DFT results

1. BaNCSCl (space group P21/m), As_C center, x_As = 12.5%: HSE06@PBE (remark: doubtful) computed maximum gap around the Fermi energy 1.903 eV
2. InAlPAs (space group R3m), Ge_P center (next to 1 Al and 3 In), site fraction 1/8: DFT (PBEsol) (remark: doubtful: the moment doesn't fit the electron count, so bands are partly filled on this k-mesh) computed maximum gap around the Fermi energy 0.588 eV, computed ε(lowest unoccupied) − ε(highest occupied) 0.000 eV
3. tetragonal BiOI, Cd_Bi center, site fraction 1/8: PBE+D3(BJ) computed maximum gap around the Fermi energy 1.838 eV, computed ε(lowest unoccupied) − ε(highest occupied) 0.000 eV; vs expt.: undoped BiOI (PbFCl type, P4/nmm): band gap 1.8 eV (approximate)
4. InGa4P5 (space group Imm2), Va_P× center (next to 2 Ga and 2 In), simulation box of 30 atoms: DFT (PBE) computed maximum gap around the Fermi energy 0.782 eV, computed ε(lowest unoccupied) − ε(highest occupied) 0.000 eV
5. Sc2GaAlO6 (space group R3), Ge_Ga center, site fraction 1/4: DFT (PBE) computed maximum gap around the Fermi energy 2.905 eV, computed ε(lowest unoccupied) − ε(highest occupied) 0.097 eV
6. BiCuSeO (space group P4/nmm), neutral O vacancy, 32-atom cell: PBE+D4 computed maximum gap around the Fermi energy 0.343 eV, computed ε(lowest unoccupied) − ε(highest occupied) 0.343 eV; vs expt.: undoped BiCuSeO (ZrSiCuAs type, P4/nmm): band gap 0.8 eV (indirect)
7. ScInAlN3 (space group P3m1), neutral Al vacancy, 24-atom cell: rSCAN (remark: doubtful: the moment doesn't fit the electron count, so bands are partly filled on this k-mesh) computed maximum gap around the Fermi energy 1.417 eV, computed ε(lowest unoccupied) − ε(highest occupied) 0.000 eV
8. Sr4As2O (space group I4/mmm): PBEsol+D3(BJ) computed maximum gap around the Fermi energy 1.201 eV, computed ε(lowest unoccupied) − ε(highest occupied) 1.201 eV
9. Al5Sb4Bi (space group I-4m2): DFT (PBE) computed maximum gap around the Fermi energy 0.867 eV, computed ε(lowest unoccupied) − ε(highest occupied) 0.867 eV
10. GaTe, neutral Ga vacancy (site 3 of 3) in a sheet, 36-atom cell: DFT (PBE) computed maximum gap around the Fermi energy 0.589 eV, computed ε(lowest unoccupied) − ε(highest occupied) 0.000 eV
11. Sc2O2S (space group P63/mmc), Hf_Sc center, site fraction 1/12: HSE06 hybrid DFT computed maximum gap around the Fermi energy 3.020 eV, computed ε(lowest unoccupied) − ε(highest occupied) 0.000 eV
12. GeSiN2O (space group Cm), C_N center (next to 2 Ge and 1 Si), site fraction 1/12: HSE06@PBE (remark: doubtful) computed maximum gap around the Fermi energy 2.727 eV
13. ScGaN2 (space group Pmmn), N_Ga× center, simulation box of 32 atoms: DFT (PBE) computed maximum gap around the Fermi energy 0.549 eV, computed ε(lowest unoccupied) − ε(highest occupied) 0.549 eV
14. LaCuOS (space group P4/nmm): DFT (PBEsol) computed maximum gap around the Fermi energy 1.573 eV, computed ε(lowest unoccupied) − ε(highest occupied) 1.573 eV; vs expt.: optical gap 3.1 eV (reflectivity)
15. Mg2Sn3O8 (space group P63mc), Bi_Mg center (6-fold site), site fraction 1/4: mBJ computed maximum gap around the Fermi energy 2.825 eV, computed ε(lowest unoccupied) − ε(highest occupied) 0.000 eV
16. Pb6S5Se (space group P-3m1): PBE0 computed maximum gap around the Fermi energy 1.591 eV, computed ε(lowest unoccupied) − ε(highest occupied) 1.591 eV
17. Ge3Si2 (space group Cm): HSE06@PBE computed maximum gap around the Fermi energy 0.978 eV, computed ε(lowest unoccupied) − ε(highest occupied) 0.978 eV; vs expt.: Si0.4Ge0.6 (alloy, amorphous): optical gap 1.41 eV (film, hydrogenated alloy)
18. TaVO5 (space group Pnma), neutral H interstitial, 28-atom cell: HSE06 hybrid DFT computed maximum gap around the Fermi energy 3.190 eV, computed ε(lowest unoccupied) − ε(highest occupied) 3.190 eV, total magnetization of the cell 1 μ_B, largest local magnetic moment (spin contribution) 0.380 μ_B
19. PbC2O4 (space group P-1), N_C center (site 1 of 2), site fraction 1/8: HSE06@PBE (remark: doubtful) computed maximum gap around the Fermi energy 2.094 eV
20. GeSi2N4 (space group P21/m), Si_Ge× center, simulation box of 28 atoms: PBE+D3(BJ) computed maximum gap around the Fermi energy 3.564 eV, computed ε(lowest unoccupied) − ε(highest occupied) 3.564 eV
21. P-AuBr, biaxially strained by +1.2% in the (001) plane: PBEsol+D3(BJ) computed maximum gap around the Fermi energy 1.538 eV, computed ε(lowest unoccupied) − ε(highest occupied) 1.538 eV
22. InAlN2 (space group I-42d), +1.2% biaxial strain in the (001) plane, indexed on the ordered cell: DFT (PBEsol) computed maximum gap around the Fermi energy 1.271 eV, computed ε(lowest unoccupied) − ε(highest occupied) 1.271 eV; vs expt.: Al0.5In0.5N (alloy, wurtzite, P63mc): optical gap 2.56 eV (film, sputtered on sapphire, degenerate n-type 10^20-10^21 cm-3, Burstein-Moss shifted)
23. Cd3Hg3SSe5 (space group P3m1), S_Hg× center (site 2 of 3), simulation box of 36 atoms: PBE0 computed maximum gap around the Fermi energy 1.698 eV, computed ε(lowest unoccupied) − ε(highest occupied) 1.698 eV
24. epsilon-InSe (space group P-6m2), neutral Se vacancy (site 2 of 2), 32-atom cell: HSE06@PBE computed maximum gap around the Fermi energy 0.719 eV, computed ε(lowest unoccupied) − ε(highest occupied) 0.719 eV; vs expt.: undoped InSe (P-6m2): band gap 1.31 eV (4 K, near-band-edge photoluminescence peak)
25. MgZn4O5 (space group Cm), Va_O× center (site 1 of 5), simulation box of 30 atoms: HSE06@PBE computed maximum gap around the Fermi energy 3.176 eV, computed ε(lowest unoccupied) − ε(highest occupied) 3.176 eV; vs expt.: Mg0.2Zn0.8O (wurtzite, P63mc): band gap 3.58 eV (film, 300 K, UV-Vis transmittance and reflectance)
26. Mg4AsBr3Cl2 (space group P-62m): WC computed maximum gap around the Fermi energy 2.003 eV, computed ε(lowest unoccupied) − ε(highest occupied) 2.003 eV
27. BiSbTe3, Va_Te× center (next to 2 Bi and 1 Sb) in a sheet, simulation box of 20 atoms: HSE06@PBE computed maximum gap around the Fermi energy 0.541 eV, computed ε(lowest unoccupied) − ε(highest occupied) 0.541 eV
28. ScTaO4 (space group C2/c), Ti_Sc center, site fraction 1/4: r2SCAN meta-GGA computed maximum gap around the Fermi energy 2.990 eV, computed ε(lowest unoccupied) − ε(highest occupied) 0.737 eV
29. MgZn3S2Se2 (space group P3m1), Zn_Mg× center, simulation box of 32 atoms: HSE06@PBE computed maximum gap around the Fermi energy 2.526 eV, computed ε(lowest unoccupied) − ε(highest occupied) 2.526 eV
30. InGaY2N4 (space group P-42m), Cd_In center, site fraction 1/4: DFT (PBE) computed maximum gap around the Fermi energy 0.590 eV, computed ε(lowest unoccupied) − ε(highest occupied) 0.000 eV
31. cubic BAs: DFT-LDA computed maximum gap around the Fermi energy 1.128 eV, computed ε(lowest unoccupied) − ε(highest occupied) 1.128 eV; vs expt.: band gap 1.81 eV (cubic)
32. B12AsP (space group R3m), neutral B vacancy (site 3 of 4), 56-atom cell: DFT (PBEsol) computed maximum gap around the Fermi energy 0.768 eV, computed ε(lowest unoccupied) − ε(highest occupied) 0.178 eV